Simulation summary

Compound, Symmetry, Method, Remark, top zone-centre optical mode [cm-1], expt.
TiHfN2, Pmmn, PET-OMat-S (machine-learned potential), without LO-TO splitting, 556, -
AuKC2, P42/mmc, PET-OMat-S (machine-learned potential), without LO-TO splitting, 2012, "AuKC2 (P4/mmm): highest zone-centre phonon = 1997 cm⁻¹ (powder, Raman)"